DFT-r2SCAN run on (1 1 1)-oriented L12 Ni₃Ge surface finished: work function = 4.9 eV
r2SCAN+rVV10 run on CuRu₂OI₆ in C2/m, No. 12 finished: largest atomic moment = 0.61 μB, magnetisation = 0.00 T, lead of parallel spins over the best other order = -7 meV per magnetic atom
DFT-r2SCAN run on (2 1 0)-oriented Ti₄MnGaAl₂ surface in P4/mmm, No. 123 finished: surface energy = 2.0 J/m²
r2SCAN+U run on (0 0 1)-oriented FeMoF₆ surface in C2/m, No. 12 (remark: may be polar) finished: surface energy = 0.6 J/m²
DFT-HSE06 run on KCuS in Pnma, No. 62 finished: calculated band gap = 2.9 eV
r2SCAN+U run on CuPdO₂ in Pmna, No. 53 finished: bulk modulus = 173 GPa
DFT-r2SCAN run on BeB₂O₄ in Pc, No. 7, gap: HSE06, wavelength: 589, thickness: 500 finished: calculated Kane energy of the transition across the least direct gap = 0.02 eV
DFT-r2SCAN run on Na6Li6Hf4Ti3S18 in P-1 finished: volume = 19 Å³ per atom
DFT-r2SCAN run on Li₂Fe₃N₃ in P1, No. 1 finished: density = 4.64 g/cm³, energy above competing phases = 97 meV/atom, cohesive energy = 4.19 eV/atom
DFT-r2SCAN run on NiGe₆ in R-3m, No. 166 finished: volume = 20 Å³ per atom
DFT-r2SCAN run on Nb₆WBi in P4/nmm, No. 129 finished: formation energy = 0.0 eV per atom
DFT-r2SCAN run on ditantalum nitride (Ta₂N) in P-3m1, No. 164 finished: density = 15.58 g/cm³, cohesive energy = 7.81 eV/atom, states at Fermi level = 0.375 per eV per atom [experiment: Ta2N (P63/mmc): cohesive energy 7.98 eV per atom (atomization enthalpy at 298 K, thermochemical cycle); Ta2N (hexagonal, P63/mmc): density 15600 kg/m³]
r2SCAN+rVV10 run on TeSO in P1, No. 1 finished: formation energy = -0.5 eV per atom
r2SCAN+rVV10 run on Mn2VTe5 in P-6m2 finished: net magnetic moment = 0.8 μB per atom
DFT-r2SCAN run on Hf₃O₄H₄ in C2/m, No. 12 finished: density = 10.45 g/cm³, cohesive energy = 5.77 eV/atom
r2SCAN+rVV10 run on BiGaTiS₅ in Pna2₁, No. 33 finished: net magnetic moment = 0.0 μB per atom
DFT-r2SCAN run on Sr₃IrO₅ in C2/c, No. 15 finished: formation energy = -2.4 eV per atom
PBEsol+DMFT at 600 K with a fixed double counting, paramagnetic run on ScTi₂N₂ in Immm, No. 71 finished: paramagnet's gap by DMFT = 0.0 eV, mass enhancement by DMFT = 1.15, electronic heat capacity coefficient γ by DMFT, per formula unit = 7.5 mJ/(mol K²), largest instantaneous local moment along one axis by DMFT = 1.51 μB, paramagnet's largest lasting local moment along one axis by DMFT = 0.11 μB
DFT-r2SCAN run on BaIn₂Ge₂As₂ in R-3m, No. 166 finished: net magnetic moment = 0.0 μB per atom
DFT-r2SCAN run on TaB₆ in P3m1, No. 156 (remark: the magnetic order is undecided) finished: largest atomic moment = 0.10 μB, magnetisation = 0.02 T, size of the spin polarisation at Fermi level = 25 %
r2SCAN+rVV10 run on FeTe in I-4m2 finished: formation energy = 0.1 eV per atom
DFT-r2SCAN run on MoRh₂Cu in C2/m, No. 12 finished: density = 11.10 g/cm³, energy above competing phases = 43 meV/atom, cohesive energy = 5.25 eV/atom, states at Fermi level = 0.59 per eV per atom
DFT-r2SCAN run on Ti4PbSiC2 in P-6m2 finished: formation energy = -0.7 eV per atom
HSEsol run on TlAgF4 in R-3m finished: net magnetic moment = 0.0 μB per atom
DFT-r2SCAN run on Ni₁₁Ir in P-3m1, No. 164 finished: formation energy = 0.0 eV per atom
r2SCAN+rVV10 run on Li₃CuTe₂ in P-4m2, No. 115 finished: net magnetic moment = 0.0 μB per atom
r2SCAN+rVV10 run on Bi₃InTe₆ in C2/m, No. 12 finished: volume = 34 Å³ per atom
DFT-r2SCAN run on Mn₂TiSi in Fm-3m, No. 225 finished: formation energy = -0.4 eV per atom
DFT-HSE06 run on NiAs-type manganese selenide finished: calculated least direct gap = 2.65 eV [experiment: MnSe (F-43m): band gap 3.4 eV (film)]
DFT-r2SCAN run on CaTm3Mn4C4 in P-4m2 (remark: 4f moments left out) finished: largest atomic moment = 2.90 μB, magnetisation = 0.00 T, size of the spin polarisation at Fermi level = 0.00 %, lead of parallel spins over the best other order = -189 meV per magnetic atom
DFT-r2SCAN run on (1 1 1)-oriented Mn₃Ni₂₄Ge₅ surface in Pm-3m, No. 221 finished: surface energy = 1.8 J/m²
DFT-r2SCAN run on (1 3 1)-oriented Zr₂TiO₆ surface in Fddd, No. 70 finished: ionization potential = 7.5 eV